Computed values

Task: estimate the PET-OMat-S (machine-learned potential) result for Ca2ZrMnO6 (space group Fm-3m) (remark: not the ground state; without LO-TO splitting).
Answer: highest optical phonon frequency at Γ 832 cm⁻¹

Task: estimate the GAM result for Ca4N2ClI (space group R-3m) ((11-20) plane strained biaxially by -2.4%).
Answer: volume 21 A^3/atom

Task: estimate the DFT-LDA result for CuCd2GaSe4 (space group I-4) ((110) plane strained biaxially by -3.6%).
Answer: volume 23 A^3/atom

Experiment gives unstrained Ca2CuO3 (Immm) a highest zone-centre phonon of 670 cm⁻¹ (powder, FTIR transmission).
Task: estimate the r2SCAN meta-GGA result for Ca2CuO3 (space group Immm) (+0.5% [001] uniaxial strain) (remark: without LO-TO splitting).
Answer: highest optical phonon frequency at Γ 666 cm⁻¹